Computed values

HSE06+BSE gives Ta2O5 [Pmmn, #59] an index of refraction at 589 nm (excitons included) of 2.266. As measured, Ta2O5 (phase not stated) has a refractive index of 2.24 (single crystal, at 514.5 nm). HSE06+BSE predicts that Ba3P6N8O6 [P-3, #147] has an index of refraction at 589 nm (excitons included) of 1.977. HSE06+BSE predicts that ZnSiN2 [I-42d, #122] (+2.4% biaxial strain in (001), no Poisson relaxation) has an index of refraction at 589 nm (excitons included) of 2.334. When ZnSiN2 (Pna21) is measured, the refractive index is 2.18 (film, at 676.4 nm, in the basal plane, TM guided mode, assumed to be n_y). HSE06+BSE gives Al4GeHfO10 [Amm2] an index of refraction at 589 nm (excitons included) of 1.894. HSE06+BSE gives Li2SiSe3 [Cc, #9] an index of refraction at 589 nm (excitons included) of 2.567. HSE06+BSE predicts that cubic ZrO2 [Fm-3m] has an index of refraction at 589 nm (excitons included) of 2.433. In experiments on it, the refractive index is 2.15 (cubic, gemstone cubic zirconia). HSE06+BSE gives Mg7CdO8 [Cmmm] an index of refraction at 589 nm (excitons included) of 1.882. G0W0+BSE gives InCdGaF6 [P312, #149] (under biaxial strain of +2.4% in the (0001) plane) an index of refraction at 589 nm (excitons included) of 1.624. G0W0+BSE gives Li3BrICl [Cc, #9] an index of refraction at 589 nm (excitons included) of 1.830. G0W0+BSE gives Ba3HfZr2O9 [P-3m1, #164] (under +1.12% shear between [0001] and [11-20]) an index of refraction at 589 nm (excitons included) of 2.199. HSE06+BSE gives CsRb2At3 [P-3m1, #164] (under biaxial strain of -0.5% in the (0001) plane) an index of refraction at 589 nm (excitons included) of 2.055. G0W0+BSE predicts that ZnAl2GeO6 [R3] has an index of refraction at 589 nm (excitons included) of 1.870. HSE06+BSE predicts that MgZn3O4 [Cmmm] (-2.4% uniaxial strain along [100], other dimensions held) has an index of refraction at 589 nm (excitons included) of 2.070. HSE06+BSE gives CsRbCaFI3 [Imm2, #44] an index of refraction at 589 nm (excitons included) of 1.975. G0W0+BSE predicts that BaMgO2 [P4/nmm, #129] has an index of refraction at 589 nm (excitons included) of 2.043. HSE06+BSE predicts that ordered K0.5Na0.5TlCl2 [P2/m, #10] has an index of refraction at 589 nm (excitons included) of 2.121. HSE06+BSE predicts that LuAlO3 [P21/m] has an index of refraction at 589 nm (excitons included) of 1.887. When LuAlO3 (Pnma) is measured, the refractive index is 1.94 (single crystal, at 365 nm, Ce-activated). HSE06+BSE gives Ge3N4 [I-43d, #220] an index of refraction at 589 nm (excitons included) of 2.312. In the lab, Ge3N4 (Fd-3m) shows a refractive index of 2.4 (Brillouin scattering combined with laser ultrasonics). HSE06+BSE predicts that AlB3N4 [P-43m, #215] (-1% strain applied along the [110] axis) has an index of refraction at 589 nm (excitons included) of 2.195. G0W0+BSE gives BaO [P42/mnm] an index of refraction at 589 nm (excitons included) of 1.977. As measured, BaO (Fm-3m) has a refractive index of 1.98 (at 589 nm, made by fusion). HSE06+BSE predicts that Lu2Sn2O7 [Fd-3m] has an index of refraction at 589 nm (excitons included) of 2.095. HSE06+BSE predicts that Ba2SSe [R-3m] has an index of refraction at 589 nm (excitons included) of 2.509. HSE06+BSE predicts that cubic BAs (under +3.38% shear between [110] and [001]) has an index of refraction at 589 nm (excitons included) of 3.363. When unstrained BAs (F-43m) is measured, the refractive index is 3.29 (at 657 nm, Fabry-Perot interference). HSE06+BSE gives Zn2ScGa3O8 [R-3m, #166] an index of refraction at 589 nm (excitons included) of 2.011. G0W0+BSE predicts that MgTe [P42/mnm] has an index of refraction at 589 nm (excitons included) of 2.390. HSE06+BSE predicts that MgLa2GeO6 [C2/m, #12] has an index of refraction at 589 nm (excitons included) of 2.147. HSE06+BSE predicts that Na2SrBr4 [C2/m] has an index of refraction at 589 nm (excitons included) of 1.856. HSE06+BSE gives CdZrN2 [R-3m, #166] an index of refraction at 589 nm (excitons included) of 3.202. G0W0+BSE predicts that MgGa2SiN4 [I-42m, #121] has an index of refraction at 589 nm (excitons included) of 2.235. HSE06+BSE predicts that ordered Sc0.5In0.25Al0.25N [R3m, #160] (under biaxial strain of +1.5% in the (0001) plane) has an index of refraction at 589 nm (excitons included) of 3.017. G0W0+BSE gives Ca2Ga4SO7 [R3m, #160] an index of refraction at 589 nm (excitons included) of 2.107. HSE06+BSE predicts that LuInP2O8 [I-4m2, #119] has an index of refraction at 589 nm (excitons included) of 1.866.